| compound | space group | case | method | remark | result | measured |
|---|---|---|---|---|---|---|
| AlBN2 | P-4m2, tetragonal | +2.4% shear, axes [100] and [001] | PBEsol | - | static dielectric constant 10.3 | - |
| TiMoN2 | P-3m1, trigonal | - | MACE-MPA-0 (machine-learned potential) | - | elastic constant C44 136.7 GPa; Poisson's ratio (Hill average) 0.302; longitudinal speed of sound in a polycrystal 8.977 km/s; transverse speed of sound in a polycrystal 4.784 km/s; elastic Debye temperature 740.7 K | - |
| TaNbN2 | P-6m2 | - | WC | - | density of states within about 0.2 eV of the Fermi level 0.188 states/eV per atom; mean Fermi velocity 4.595 10⁵ m/s | - |
| Hg2ZnTe3 | C2, monoclinic | - | PBE | - | volume 31.8 Å³/atom | - |
| ordered Ta0.5Nb0.5SbO5 | Pm, monoclinic | +2.4% biaxial strain in (001), no Poisson relaxation | PBEsol | doubtful: the gap is so narrow that the bands may be inverted | hole mass (harmonic mean over directions) 2.405 m_e | - |
| Ga6P3AsSb2 | Pm, monoclinic | - | SevenNet-0 (machine-learned potential) | without LO-TO splitting | highest zone-center phonon 329 cm-1 | - |
| ordered PbSe0.4Te0.6 | C2/m, monoclinic | (001)-plane biaxial strain: -0.5% | LDA | doubtful: the gap is so narrow that the bands may be inverted | electron effective mass 0.11 m_e | - |
| Sn4Ge3 | C2/m, monoclinic | under an applied pressure of 8 GPa | RPBE+SOC | - | density of states within about 0.2 eV of the Fermi level 0.454 states/eV per atom | - |
| TiSiO4 (titanium orthosilicate) | C2/m, monoclinic | uniaxial [010] strain of +3% | PBEsol | - | electron effective mass 1.24 m_e | - |
| zircon (ZrSiO4) | - | - | r²SCAN | - | static dielectric constant 12.4 | static permittivity 12 (tetragonal) |
| KTlCoO2 | C2/c, monoclinic | - | r²SCAN | - | magnetic moment 0.00 μB/atom | - |
| GeC (germanium carbide) | - | isolated sheet, uniaxially strained by -0.8% along a shortest lattice vector | revPBE+D3(BJ) | - | electron affinity 2.53 eV | - |
| ordered Hf0.25Zr0.25Ti0.5O2 | C222, orthorhombic | uniaxial [010] strain of -3% | PET-MAD-S 1.6 (machine-learned potential) | - | energy relative to the unstrained cell 4.756 meV/atom; uniaxial stress, positive in tension -3.940 GPa | - |
| NbWS4 | P-6m2, hexagonal | - | rev-vdW-DF2 | - | computed band gap 0.00 eV | - |
| BaCu2As2 | I4/mmm, tetragonal | - | PBE | - | density 6.545 g/cm³; mean distance to the nearest neighbour 2.676 Å; lattice constant a 4.271 Å; lattice constant c 11.52 Å; mean distance from the Cu site to its 4 nearest neighbours 2.491 Å | a = 4.446, c = 10.07 Å |
| MgCu3Cd2O6 | P4mm, tetragonal | under an applied pressure of 3 GPa | rev-vdW-DF2 | - | lattice constant a 3.896 Å; lattice constant c 9.595 Å; density 6.108 g/cm³; mean distance to the nearest neighbour 2.018 Å; mean distance from the Cu site to its 4 nearest neighbours 1.978 Å | - |